DFT results

When KMg4Sb3 (space group R-3m, #166) is calculated with r2SCAN+rVV10, the volume per atom is 30.0 Å³/atom.
When MgRh2Zn (space group Fm-3m) is calculated with r2SCAN, the theoretical density is 8.80 g/cm^3, the E_coh is 3.97 eV/atom and the DOS at EF is 0.478 per eV per atom.
When perovskite manganese metagermanate is calculated with r2SCAN+U, the volume per atom is 9.7 Å³/atom. As measured, MnGeO3 (Pbca) has a volume of 12.07 Å³/atom (diffraction).
We ran r2SCAN on NaCrTe2 (space group R-3m, #166) and found that its theoretical density is 5.19 g/cm^3, its E_compound − E_competing phases is 12 meV atom⁻¹ and its E_coh is 3.03 eV/atom.
When Na3SmBr6 (space group R-3, #148) is calculated with r2SCAN+rVV10, the theoretical density is 3.75 g/cm^3 and the E_compound − E_competing phases is 36 meV atom⁻¹.
We ran r2SCAN on Mn3Pd3Ge2 (space group P-62m, #189) and found that its ΔEf is -0.34 eV/atom.
When Chevrel-phase BaMo6S8 is calculated with PBE, the volume per atom is 20.0 Å³/atom. In the lab, it shows a volume of 19.54 Å³/atom (177 K, diffraction).
When TlAgTe (space group P4/nmm) is calculated with HSE06, the calculated direct gap Eg^dir is 1.57 eV.
We ran r2SCAN on full-Heusler Co2ZrGa (space group Fm-3m) and found that its volume per atom is 13.9 Å³/atom.
We ran PBE on SrPbHf2O6 (space group Pmn21) and found that its total magnetic moment per atom is 0.00 μB per atom.
We ran r2SCAN on Fe3Co2Ga (space group P4mm, #99) and found that its theoretical density is 8.45 g/cm^3, its E_compound − E_competing phases is 30 meV atom⁻¹, its E_coh is 4.56 eV/atom and its DOS at EF is 0.46 per eV per atom.
When Mn7O12 (space group Im-3, #204) is calculated with r2SCAN+U, the ΔEf is -1.89 eV/atom.
We ran r2SCAN+rVV10 on BaAgF6 (space group P-1) and found that its volume per atom is 14.0 Å³/atom.
We ran r2SCAN+rVV10 on Rb2NaAu3Bi2 (space group C2/m) and found that its theoretical density is 8.33 g/cm^3, its E_compound − E_competing phases is 13 meV atom⁻¹ and its E_coh is 2.79 eV/atom.
We ran r2SCAN on YNi4Zn (space group P-6m2, #187) and found that its max. atomic moment is 0.08 Bohr magnetons, its saturation magnetization is 0.03 T, its absolute value of the spin polarization at EF is 23 % and its FM stabilisation energy against the most favourable competing order is 0.0 meV per magnetic atom.
We ran HSE06 on BaAl2Se2S2 (space group F222, #22) and found that its ΔEf is -1.57 eV/atom.
We ran r2SCAN on RbAgAlF6 (space group Imma, #74) and found that its max. atomic moment is 0.53 Bohr magnetons, its saturation magnetization is 0.00 T and its FM stabilisation energy against the most favourable competing order is -133 meV per magnetic atom.
When NiPt2Zn (space group I4/mmm) (double counting: fixed, kelvin: 600) is calculated with PBEsol+DMFT at 600 K with a fixed double counting, the magnetic-ion contribution to the states at the poorer edge of the DMFT gap (0 if there is no gap or a wide band sets it) is 0.0 %.
We ran r2SCAN+rVV10 on Ag3Tl3P2 (space group R-3m, #166) and found that its theoretical density is 8.73 g/cm^3, its E_coh is 2.87 eV/atom and its DOS at EF is 0.065 per eV per atom.
When Mn5Fe3As4 (space group P-42m, #111) is calculated with PBE, the volume per atom is 13.6 Å³/atom.
We ran r2SCAN+U on NaNiMnF6 (space group P1) and found that its calculated bandgap is 1.62 eV.
When NbRuPd2 (space group P4/mmm, #123) is calculated with r2SCAN, the ΔEf is -0.35 eV/atom.
When Ba2La2Cu2Ti2O11 (space group P4/mmm, #123) is calculated with r2SCAN, the transport spin polarization for the optimal current direction is 0.0 %, the maximum altermagnetic spin splitting is 0.00 eV and the average altermagnetic (AM) splitting of opposite-spin bands is 0.000 eV.
We ran r2SCAN+U on Pr2CoPtO6 (space group P21/c, #14) and found that its ΔEf is -2.41 eV/atom.
We ran PBEsol+DMFT at 600 K, paramagnetic on CaRhO3 (space group Cmcm, #63) (double counting: following, kelvin: 600) and found that its calculated paramagnetic-phase band gap from dynamical mean-field theory is 0.0 eV, its mass renormalisation factor within DMFT is 1.7, its Sommerfeld parameter γ per f.u. in dynamical mean-field theory (DMFT) is 19.9 mJ/(mol K²), its largest long-lived local moment of the paramagnet along a single axis from dynamical mean-field theory is 0.5 Bohr magnetons and its largest DMFT instantaneous on-site magnetic moment (z component) is 1.39 Bohr magnetons.
We ran r2SCAN on AgCdF4 (space group P21/c, #14) and found that its max. atomic moment is 0.56 Bohr magnetons, its saturation magnetization is 0.00 T and its FM stabilisation energy against the most favourable competing order is -3 meV per magnetic atom.
When CsRbPtAs2 (space group Cmcm, #63) is calculated with r2SCAN+rVV10, the ΔEf is -0.64 eV/atom.
We ran r2SCAN on HfZrO2F4 (space group C2) (no spin) and found that its bulk modulus K is 102 GPa.
We ran r2SCAN on CsNaO2 (space group Pmmn) and found that its theoretical density is 4.32 g/cm^3, its E_compound − E_competing phases is 46 meV atom⁻¹ and its E_coh is 2.98 eV/atom.
When Li2SrH4 (space group Cmmm, #65) is calculated with r2SCAN, the total magnetic moment per atom is 0.00 μB per atom.
When RbPd3As2 (space group Cmcm, #63) is calculated with r2SCAN+rVV10, the total magnetic moment per atom is 0.00 μB per atom.
When CaAl2Ge2 (space group P-3m1, #164) is calculated with PBE, the volume per atom is 21.9 Å³/atom. As measured, it has a volume of 21.68 Å³/atom (293 K, diffraction).